Calculated properties

Co4VH5 [I4/m] by DFT (PBEsol) -> maximum on-site magnetic moment 0.45 μ_B, spontaneous magnetization 0.28 T, spin polarization ratio at the Fermi energy (absolute value) 75 %
V2O3 [Ibca] by r2SCAN+U -> maximum on-site magnetic moment 1.54 μ_B, spontaneous magnetization 0.00 T, ferromagnetic stabilization energy relative to the lowest competing magnetic order -3 meV per magnetic atom; vs observed: V2O3 (monoclinic, C2/c): ordered moment 1.2 μB (for V, low-temperature insulating phase)
MnTaNb2S6 [C2221] by r2SCAN+rVV10 (remark: the magnetic order is undecided) -> maximum on-site magnetic moment 4.25 μ_B, spontaneous magnetization 0.00 T, spin polarization ratio at the Fermi energy (absolute value) 0.00 %, ferromagnetic stabilization energy relative to the lowest competing magnetic order -1 meV per magnetic atom
Ga8Co11Cr5 [P-42m] by r2SCAN meta-GGA (remark: the magnetic order is undecided) -> maximum on-site magnetic moment 2.66 μ_B, spontaneous magnetization 0.43 T, spin polarization ratio at the Fermi energy (absolute value) 56 %
NiMnSc6 [Amm2] by r2SCAN meta-GGA (remark: the magnetic order is undecided) -> maximum on-site magnetic moment 3.92 μ_B, spontaneous magnetization 0.00 T, spin polarization ratio at the Fermi energy (absolute value) 0.00 %, ferromagnetic stabilization energy relative to the lowest competing magnetic order -69 meV per magnetic atom
InCu2LaO5 [P1] by r2SCAN meta-GGA -> maximum on-site magnetic moment 0.61 μ_B, spontaneous magnetization 0.00 T, ferromagnetic stabilization energy relative to the lowest competing magnetic order -48 meV per magnetic atom
ZnCo [P4/mmm] by r2SCAN meta-GGA -> maximum on-site magnetic moment 1.82 μ_B, spontaneous magnetization 0.00 T, spin polarization ratio at the Fermi energy (absolute value) 0.00 %, ferromagnetic stabilization energy relative to the lowest competing magnetic order -34 meV per magnetic atom
Ga3FeO6 [P-6m2] by PBE0 -> maximum on-site magnetic moment 3.73 μ_B, spontaneous magnetization 0.00 T, ferromagnetic stabilization energy relative to the lowest competing magnetic order -310 meV per magnetic atom
IrGd2O5 [C2/m] by r2SCAN+rVV10 (remark: the magnetic order is undecided) -> maximum on-site magnetic moment 6.86 μ_B, spontaneous magnetization 0.00 T, spin polarization ratio at the Fermi energy (absolute value) 0.00 %, ferromagnetic stabilization energy relative to the lowest competing magnetic order -5 meV per magnetic atom
NiMnAs [P-62m] by r2SCAN meta-GGA -> maximum on-site magnetic moment 3.79 μ_B, spontaneous magnetization 0.00 T, spin polarization ratio at the Fermi energy (absolute value) 0.00 %, ferromagnetic stabilization energy relative to the lowest competing magnetic order -24 meV per magnetic atom
Cu3Be2O5 [P42/mmc] by r2SCAN+U (remark: the magnetic order is undecided) -> maximum on-site magnetic moment 0.64 μ_B, ferromagnetic stabilization energy relative to the lowest competing magnetic order -17 meV per magnetic atom
U2Co2Al [P4/mbm] by r2SCAN meta-GGA -> maximum on-site magnetic moment 1.59 μ_B, spontaneous magnetization 0.42 T, spin polarization ratio at the Fermi energy (absolute value) 11 %
RuSi2O6 [P2_1] by r2SCAN meta-GGA -> maximum on-site magnetic moment 1.02 μ_B, spontaneous magnetization 0.00 T, spin polarization ratio at the Fermi energy (absolute value) 0.00 %
TiBa3N3 [P6_3/m] by r2SCAN meta-GGA -> maximum on-site magnetic moment 0.29 μ_B, spontaneous magnetization 0.00 T, ferromagnetic stabilization energy relative to the lowest competing magnetic order -14 meV per magnetic atom
Cr3V13Ta4B16 [Pmmm] by r2SCAN meta-GGA (remark: the magnetic order is undecided) -> maximum on-site magnetic moment 2.40 μ_B, spontaneous magnetization 0.03 T, spin polarization ratio at the Fermi energy (absolute value) 4 %, ferromagnetic stabilization energy relative to the lowest competing magnetic order -183 meV per magnetic atom
MnW [Pm-3m] by r2SCAN meta-GGA -> maximum on-site magnetic moment 2.24 μ_B, spontaneous magnetization 0.56 T, spin polarization ratio at the Fermi energy (absolute value) 63 %, ferromagnetic stabilization energy relative to the lowest competing magnetic order 38.4 meV per magnetic atom
PtCr3N [P-4m2] by r2SCAN meta-GGA -> maximum on-site magnetic moment 2.47 μ_B, spontaneous magnetization 0.00 T, spin polarization ratio at the Fermi energy (absolute value) 0.00 %, ferromagnetic stabilization energy relative to the lowest competing magnetic order -366 meV per magnetic atom
NaAg2Cu2Fe5Se10 [I-4] by r2SCAN meta-GGA -> maximum on-site magnetic moment 3.47 μ_B, spontaneous magnetization 0.00 T, ferromagnetic stabilization energy relative to the lowest competing magnetic order -408 meV per magnetic atom
FeRbO2 [R-3c] by r2SCAN+U -> maximum on-site magnetic moment 3.66 μ_B, spontaneous magnetization 0.00 T, ferromagnetic stabilization energy relative to the lowest competing magnetic order -343 meV per magnetic atom; vs observed: FeRbO2 (Pbca): ordered moment 3.925 μB (for Fe, neutron powder diffraction)
Sc4B3Bi [P321] by r2SCAN meta-GGA (remark: the magnetic order is undecided) -> maximum on-site magnetic moment 0.36 μ_B, spontaneous magnetization 0.12 T, spin polarization ratio at the Fermi energy (absolute value) 32 %
HfCu3O5 [C2] by r2SCAN meta-GGA -> maximum on-site magnetic moment 0.61 μ_B, spontaneous magnetization 0.00 T, ferromagnetic stabilization energy relative to the lowest competing magnetic order -34 meV per magnetic atom
BiRhV [F-43m] by r2SCAN+rVV10 -> maximum on-site magnetic moment 1.92 μ_B, spontaneous magnetization 0.00 T, spin polarization ratio at the Fermi energy (absolute value) 0.00 %, ferromagnetic stabilization energy relative to the lowest competing magnetic order -124 meV per magnetic atom
Ti3MgO6 [Ia-3] by r2SCAN meta-GGA (remark: the magnetic order is undecided) -> maximum on-site magnetic moment 0.45 μ_B, spontaneous magnetization 0.20 T, spin polarization ratio at the Fermi energy (absolute value) 89 %, ferromagnetic stabilization energy relative to the lowest competing magnetic order 1 meV per magnetic atom
GaCoBiO6 [P2_1] by r2SCAN+U+rVV10 (remark: the magnetic order is undecided) -> maximum on-site magnetic moment 0.58 μ_B, spontaneous magnetization 0.05 T
VIrO3 [Pm] by r2SCAN+U (remark: the magnetic order is undecided) -> maximum on-site magnetic moment 0.88 μ_B, spontaneous magnetization 0.23 T, spin polarization ratio at the Fermi energy (absolute value) 5 %, ferromagnetic stabilization energy relative to the lowest competing magnetic order 0.0 meV per magnetic atom
Ir2SnO6 [Pmma] by r2SCAN+rVV10 (remark: the magnetic order is undecided) -> maximum on-site magnetic moment 0.11 μ_B, spontaneous magnetization 0.00 T, spin polarization ratio at the Fermi energy (absolute value) 1 %, ferromagnetic stabilization energy relative to the lowest competing magnetic order 0.0 meV per magnetic atom
RuTi2O [Pmm2] by r2SCAN meta-GGA (remark: the magnetic order is undecided) -> maximum on-site magnetic moment 0.20 μ_B, spontaneous magnetization 0.00 T, spin polarization ratio at the Fermi energy (absolute value) 0.00 %, ferromagnetic stabilization energy relative to the lowest competing magnetic order -2 meV per magnetic atom
CoWNb [Imma] by r2SCAN meta-GGA -> maximum on-site magnetic moment 1.46 μ_B, spontaneous magnetization 0.00 T, spin polarization ratio at the Fermi energy (absolute value) 0.00 %, ferromagnetic stabilization energy relative to the lowest competing magnetic order -28 meV per magnetic atom
CrNiO4 [Cmcm] by r2SCAN meta-GGA -> maximum on-site magnetic moment 1.57 μ_B, spontaneous magnetization 0.00 T, ferromagnetic stabilization energy relative to the lowest competing magnetic order -15 meV per magnetic atom
RhCrAs [P-62m] by r2SCAN meta-GGA -> maximum on-site magnetic moment 3.42 μ_B, spontaneous magnetization 0.00 T, spin polarization ratio at the Fermi energy (absolute value) 0.00 %, ferromagnetic stabilization energy relative to the lowest competing magnetic order -14 meV per magnetic atom; vs observed: ordered moment 2.21 μB (for Cr, 3.5 K, neutron powder diffraction)
NiLa2 [C2/m] by r2SCAN meta-GGA -> maximum on-site magnetic moment 0.08 μ_B, spontaneous magnetization 0.06 T, spin polarization ratio at the Fermi energy (absolute value) 1 %, ferromagnetic stabilization energy relative to the lowest competing magnetic order 7 meV per magnetic atom
Ru2SiO6 [P4_2/mnm] by r2SCAN meta-GGA -> maximum on-site magnetic moment 0.94 μ_B, spontaneous magnetization 0.00 T, ferromagnetic stabilization energy relative to the lowest competing magnetic order -92 meV per magnetic atom